Within optB88-vdW, Cs2AgInBr6 (space group P4/mmm) is found to have a volume of 34 Å³/atom.
In3GaSe2S2 (space group P3m1) (+3% (0001) biaxial strain) was studied in PBE+D3(BJ), where its energy relative to the unstrained cell equals 11.29 meV/atom and its mean in-plane stress, positive in tension equals 2.292 GPa.
Measurements on GaNbO4 (C2) find a volume of 12.59 Å³/atom (diffraction). Within PBE, GaNbO4 (space group Pmc21) is found to have a volume of 13 Å³/atom.
ordered Sc0.25Al0.75N (space group Cm) was studied in SCAN, where its mean electron effective mass equals 0.33 m_e.
AlGaAsP (space group Pmm2) was studied in r²SCAN, where its longest distance from As to its first shell of neighbours equals 2.441 Å.
Within PBEsol, AlVSe4 (space group I-4) (+1.2% (001) biaxial strain) is found to have an energy relative to the unstrained cell of 0.447 meV/atom and a mean in-plane stress, positive in tension of 0.305 GPa.
MnFePtNi5 (space group Immm) was studied in AM05, where its net magnetic moment equals 1.2 μB/atom.
Experiment gives Au2Bi (maldonite, Fd-3m) a density of 15.891 g/cm³ (X-ray density). Within PBEsol, Au2Bi (space group P63/mmc) is found to have a lattice constant a of 5.064 Å, a lattice constant c of 5.757 Å, a density of 15.66 g/cm³, a mean distance to the nearest neighbour of 2.879 Å, a shortest distance from Au to its first shell of neighbours of 2.879 Å and a longest distance from Au to its first shell of neighbours of 3.259 Å.
Within PET-MAD-S 1.6+D3(BJ) (machine-learned potential), Be2LuN2Cl (space group P-6m2) is found to have a formation energy of -1.3 eV/atom.
AuAlSe2 (space group P-3m1) was studied in r²SCAN, where its volume equals 20 Å³/atom.
Within PET-OMat-S (machine-learned potential), Ag2S (silver sulfide) (space group P21/m) is found to have an energy relative to the Cmcm structure of 0.00 meV/atom.
Within r²SCAN, RuWO5 (space group Pmma) (remark: doubtful: it includes the strain energy of another functional's geometry) is found to have a formation energy of -1.7 eV/atom.
LaLuAl2O6 (space group P4/mmm) (lattice fixed to that of LaScAl2O6) was studied in PBE, where its mean distance to the nearest neighbour equals 2.002 Å and its mean distance from the Lu site to its 12 nearest neighbours equals 2.601 Å.
Sr3Hf2SnO9 (space group P4/mmm) (under 7.5 GPa pressure) was studied in HSE06@PBE, where its theoretical smallest direct gap equals 5.513 eV.
Within r²SCAN, IrSb3 (space group Im-3) (remark: without LO-TO splitting) is found to have a highest zone-center phonon frequency of 210 cm-1.
Within GW (G₀W₀@PBE), chalcopyrite beryllium silicon nitride (+1.6% uniaxial strain parallel to [001]) is found to have a theoretical band gap of 5.1 eV.
When unstrained LaMn2Si2 (ThCr2Si2 type, I4/mmm) is measured, the saturation moment per atom is 0.616 μB (powder, 4.2 K, at 20 kOe, Faraday method). Within MS2, LaMn2Si2 (space group I4/mmm) (+4.5% uniaxial strain along [110]) is found to have a net magnetic moment of 0.8 μB/atom.
LiNbO3-type lithium tantalate (-1.2% (0001) biaxial strain) was studied in GLLB-SC (remark: doubtful), where its mean electron effective mass equals 1.29 m_e.
Within PBE, L12 Au3Ni (space group Pm-3m) (under 8 GPa pressure) (remark: without LO-TO splitting) is found to have a highest zone-center phonon frequency of 183 cm-1.
Ca2BiNbO6 (space group I4/m) was studied in TPSS, where its hole mass (harmonic mean over directions) equals 0.451 m_e.
Within PBEsol, MnNbO4 (space group Cmmm) (at 4 GPa) is found to have a volume of 10 Å³/atom.
As measured, unstrained GeTe (halite, Fm-3m) has a density of 6.14 g/cm³. Within PBEsol, cubic GeTe (space group Fm-3m) (-1.5% biaxial strain in the (001) plane) is found to have a density of 6.662 g/cm³, a mean distance to the nearest neighbour of 2.909 Å, a shortest distance from Ge to its first shell of neighbours of 2.909 Å, a longest distance from Ge to its first shell of neighbours of 2.952 Å and a strain normal to the (001) plane of -0.109 %.
Within r²SCAN+rVV10, LaAu2In (space group Fm-3m) (lattice fixed to that of TbAu2In) is found to have a theoretical band gap of 0.0 eV.
CdSnMgO3 (space group Pmm2) was studied in PBE (remark: doubtful: it includes the strain energy of another functional's geometry), where its formation energy equals -1.5 eV/atom.
Within PBEsol, LiMnSeTe (space group Cm) is found to have a density of states within about 0.4 eV of the Fermi level of 0.264 states/eV per atom and a largest spin moment on one atom of 3.876 μB.
HfTi2SiO8 (space group Pm) was studied in GW (G₀W₀@PBE), where its theoretical smallest direct gap equals 3.519 eV.
When NaTaO3 (phase not stated) at ambient pressure is measured, the band gap is 4.0 eV (powder, NiO-loaded photocatalyst). cubic sodium tantalate (under 4 GPa pressure) was studied in HSE06@PBE, where its theoretical band gap equals 4.2 eV.
Within SevenNet-l3i5 (machine-learned potential), Co3Fe (space group Pm-3m) is found to have a longitudinal speed of sound in a polycrystal of 6.008 km/s, a transverse speed of sound in a polycrystal of 2.934 km/s and an elastic Debye temperature of 439.0 K.
Within r²SCAN, Cd6SeSTe4 (space group P3) (+2.4% uniaxial strain parallel to [1-100]) is found to have a lattice constant a of 7.918 Å, a lattice constant c of 7.337 Å, a density of 5.502 g/cm³, a mean distance to the nearest neighbour of 2.693 Å, a shortest distance from S to its first shell of neighbours of 2.559 Å and a longest distance from S to its first shell of neighbours of 2.612 Å.
InGaAsSb (space group R3m) (-4.5% (0001) biaxial strain) was studied in PBE, where its strain normal to the (0001) plane equals 2.936 %.
Within MACE-MPA-0 (machine-learned potential), GeSi4C (space group P3m1) (+2% biaxial strain parallel to (0001), zero out-of-plane strain) is found to have an energy relative to the unstrained cell of 7.134 meV/atom and a mean in-plane stress, positive in tension of 3.175 GPa.
ordered AlP0.5Sb0.5 (space group P3m1) (-1.5% uniaxial strain parallel to [11-20]) was studied in PET-OMAD-S+D3(BJ) (machine-learned potential), where its volume equals 24 Å³/atom.